Calculated properties

compound & space group & case & method & remark & result & measured \\
\hline
CdTe & No. 62 & - & DFT-HSE06 & - & volume 36 Å³/atom & CdTe (F-43m): volume 34.01 Å³/atom (diffraction) \\
TiNbPd2Si2 & No. 31 & - & DFT (LDA) & doubtful: the average over energy may be far from the value at the Fermi level itself, and can even change the other way & average DOS within approximately ±0.4 eV of the Fermi level 0.577 states/eV per atom & - \\
Sc2Te3 & P-1 & Zr substituting for Sc (site 2 of 5), 1 in 16 & DFT-r2SCAN & - & ΔE_sub 1.2 eV & - \\
Ti8C5 & No. 166 & - & DFT-r2SCAN & - & average DOS within approximately ±0.4 eV of the Fermi level 0.473 states/eV per atom & - \\
InTe & - & two-dimensional (2D) nanosheet & DFT-PBEsol & - & conduction band minimum below the vacuum level 3.9 eV & - \\
ZnS & No. 21 & - & rVV10 & - & bulk elastic modulus 76 GPa & ZnS (cubic ZnS type, F-43m): bulk modulus 76 GPa (mean cation polyhedral modulus, equals crystal's by symmetry) \\
Na2LiAu3C6 & No. 155 & - & DFT-PBEsol & doubtful & orientationally averaged effective hole mass (harmonic average) 0.862 m0 & - \\
TaCo & No. 63 & - & DFT-r2SCAN & - & average DOS within approximately ±0.4 eV of the Fermi level 1.036 states/eV per atom & - \\
(110) ZrRuFeSn surface & No. 216 & film thickness 6.7 Å & PBEsol+DMFT & - & long-time d-shell moment in the paramagnet (maximum over sites) 1.845 μB; largest instantaneous d-electron local moment 2.341 μB; mass enhancement m*/m 2.637 & - \\
Hf2Ti2C3N & R-3m & (11-20) surface, 6.3 Å film & DFT-HSE06 & - & work function 3.0 eV & - \\
Ca2NbN3 & No. 36 & H_i⁰, 36 atoms per supercell & DFT-HSE06 & - & calculated widest band gap in the vicinity of the Fermi level 2.663 eV; calculated energy gap between occupied and unoccupied states 0.809 eV; total spin magnetic moment of the cell 1 μB; max. atomic spin moment ms 0.193 μB & - \\
K3H2F & No. 139 & V_K⁰ (next to 4 F and 2 H), 30 atoms per supercell & DFT-PBEsol & - & total spin magnetic moment of the cell 1 μB; max. atomic spin moment ms 0.154 μB & - \\
Mn4CuS8 & F-43m & (001) surface, 4.6 Å film & DFT-HSE06 & not the ground state & magnetic moment 1.0 μB/atom & - \\
GaAl4B3N8 & No. 8 & V_N⁰ (site 2 of 8), 32 atoms per supercell & DFT-HSE06 & - & calculated widest band gap in the vicinity of the Fermi level 1.432 eV; calculated energy gap between occupied and unoccupied states 0.992 eV; total spin magnetic moment of the cell 1 μB; max. atomic spin moment ms 0.132 μB & - \\
TlCl3 & No. 12 & - & PET-OMat-S+D3(BJ) (machine-learned potential) & - & formation energy per atom -1.0 eV/atom & formation enthalpy -315 kJ/mol, or -0.816 eV/atom (YCl3 type) \\
Ba2InGaO5 & No. 46 & Ge_Ga, 1 in every 4 substituted & DFT-PBEsol & - & calculated widest band gap in the vicinity of the Fermi level 1.290 eV; calculated energy gap between occupied and unoccupied states 0.000 eV & - \\
zincblende AlN & - & Mo_Al, 1 in every 16 substituted & MS-B86bl & - & total spin magnetic moment of the cell 3.001 μB; max. atomic spin moment ms 1.968 μB & - \\
FePd9Ag2 & No. 123 & V_Pd⁰ (site 2 of 4), 24-atom supercell, referenced to the pure elements & DFT-r2SCAN & - & formation enthalpy 1.1 eV & - \\
Sc3IrO6 & No. 148 & V_Sc⁰, 40 atoms per supercell & DFT-r2SCAN & doubtful: two programs disagree under PBEsol & calculated widest band gap in the vicinity of the Fermi level 1.642 eV & - \\
Al2BP2As & I-4m2 & (100) surface, 7.3 Å film & DFT-PBEsol & - & conduction band minimum below the vacuum level 4.8 eV & - \\
Au4Cu3In & No. 12 & - & BEEF-vdW & - & average DOS within approximately ±0.4 eV of the Fermi level 0.301 states/eV per atom & - \\
ZrTi3Te8 & - & two-dimensional (2D) nanosheet & WC & - & work function 5.0 eV & - \\
TiPt2Al & No. 123 & (001) biaxial strain, ε∥ = -1% & DFT-PBEsol & - & a-axis lattice constant 2.802 Å; unit-cell parameter c 7.370 Å & - \\
stannite Cu2HgSiTe4 & - & - & DFT-HSE06 & - & volume 28 Å³/atom & - \\
WMoSSe3 & No. 10 & - & HSE06+D3 & - & a-axis lattice constant 5.595 Å; b 3.232 Å; unit-cell parameter c 12.99 Å; calculated density 7.759 g/cc; mean distance to the closest neighbouring atom 2.448 Å; angle between the a and c axes of the conventional cell 90.44 deg & - \\
Fe13Si3 & No. 221 & V_Fe⁰ (site 4 of 4), 32 atoms per supercell & DFT-PBEsol & doubtful & average DOS within approximately ±0.4 eV of the Fermi level 1.001 states/eV per atom; near-EF spin polarization 13.63 %; total spin magnetic moment of the cell 43.04 μB & - \\
Zr2PdS4 & I41/amd & - & DFT-r2SCAN & - & calculated energy gap between occupied and unoccupied states 0.000 eV & - \\
MnPdCoNi5 & No. 38 & - & PET-OMat-S (machine-learned potential) & - & Hill-averaged shear modulus GH 72.19 GPa; Hill-averaged Young's modulus 191.3 GPa; highest Γ-point phonon frequency of the simulation cell 279.6 1/cm; mixing energy relative to MnPdNi6 and MnPdCo6 in the P-6m2 structure -2.511 meV/atom; νH 0.325; polycrystalline longitudinal sound velocity 5.523 km/s & - \\
orthorhombic Cu3AsS4 & - & Br_S (site 2 of 3), 1 in every 16 substituted & DFT-HSE06 & - & calculated widest band gap in the vicinity of the Fermi level 1.220 eV; calculated energy gap between occupied and unoccupied states 0.000 eV & undoped Cu3AsS4 (Pmn21): band gap 1.24 eV \\
TaRe3S4Te4 & R3m & P substituting for Te (next to 3 Re), 1 in 16 & BEEF-vdW & - & average DOS within approximately ±0.4 eV of the Fermi level 0.403 states/eV per atom & - \\
(11-20) Sr2AsCl surface & No. 166 & film thickness 11.1 Å & TASK & - & conduction band minimum below the vacuum level 0.8 eV & - \\
(11-20) BaSrF2 surface & No. 166 & film thickness 6.6 Å & r²SCAN-L & doubtful: it includes the strain energy of another functional's geometry & surface energy per unit area 0.4 J m⁻² & - \\